Calculated properties

At the PET-OMat-S (machine-learned potential) level, Sr2Pd3ZnGe4 (P-4m2) (-0.5% uniaxial strain along [001]) shows a volume of 20.4 Å³/atom.
According to r2SCAN meta-GGA, trigonal MoNb<sub>2</sub>O<sub>6</sub> (P3) has a volume of 11.3 Å³/atom.
According to r²SCAN+D3(BJ), rhombohedral S<sub>2</sub>Ti (R-3m) has a volume of 20.8 Å³/atom. When S2Ti (C2/m) is measured, the volume is 39.12 Å³/atom (diffraction).
According to PET-OMAD-S (machine-learned potential), monoclinic C<sub>4</sub>GeSi<sub>4</sub>Sn (Cm) has a volume of 13.0 Å³/atom.
According to PET-OMAD-S+D3(BJ) (machine-learned potential), cubic He (Im-3m) (under an applied pressure of 1.5 GPa) has a volume of 11.2 Å³/atom.
At the r2SCAN meta-GGA level, orthorhombic ordered Sn<sub>0.25</sub>Ge<sub>0.125</sub>Si<sub>0.625</sub> (Amm2) shows a volume of 23.8 Å³/atom.
According to DFT (PBEsol), monoclinic Al<sub>6</sub>As<sub>2</sub>BiN<sub>3</sub> (Cm) has a volume of 16.9 Å³/atom.
According to DFT (PBEsol), simple cubic Bi (Pm-3m) has a volume of 33.5 Å³/atom. When Bi (R-3m) is measured, the volume is 35.38 Å³/atom (diffraction).
According to rVV10, monoclinic C<sub>10</sub>H<sub>4</sub>As<sub>2</sub>S<sub>2</sub> (P2<sub>1</sub>/c) has a volume of 14.8 Å³/atom.
At the Stillinger-Weber (force field) level, monoclinic Cd<sub>3</sub>S<sub>2</sub>Te (Cm) (chemically ordered, Cm) shows a volume of 27.6 Å³/atom.
At the DFT (PBEsol) level, rhombohedral Pb<sub>2</sub>S<sub>5</sub>Zn<sub>3</sub> (R3m) (under an applied pressure of 4.5 GPa) shows a volume of 22.3 Å³/atom.
According to MACE-MPA-0 (machine-learned potential), monoclinic S<sub>2</sub>Sc<sub>3</sub>Se<sub>2</sub> (C2/m) has a volume of 22.4 Å³/atom.
At the r2SCAN meta-GGA level, tetragonal ordered Mg<sub>1.5</sub>Hg<sub>0.5</sub>Au (P4/mmm) shows a volume of 18.4 Å³/atom.
According to DFT (PBEsol), Zn2TiTe4 (I-42m) has a volume of 30.0 Å³/atom.
According to Stillinger-Weber (force field), tetragonal CdHgSeTe (P-4m2) (Pmm2 ordered phase, 33% dissimilar pairs) has a volume of 30.8 Å³/atom.
According to r2SCAN meta-GGA, tetragonal SSn (I4/mmm) has a volume of 27.5 Å³/atom. Experimentally, SSn (Pnma) has a volume of 24.54 Å³/atom (diffraction).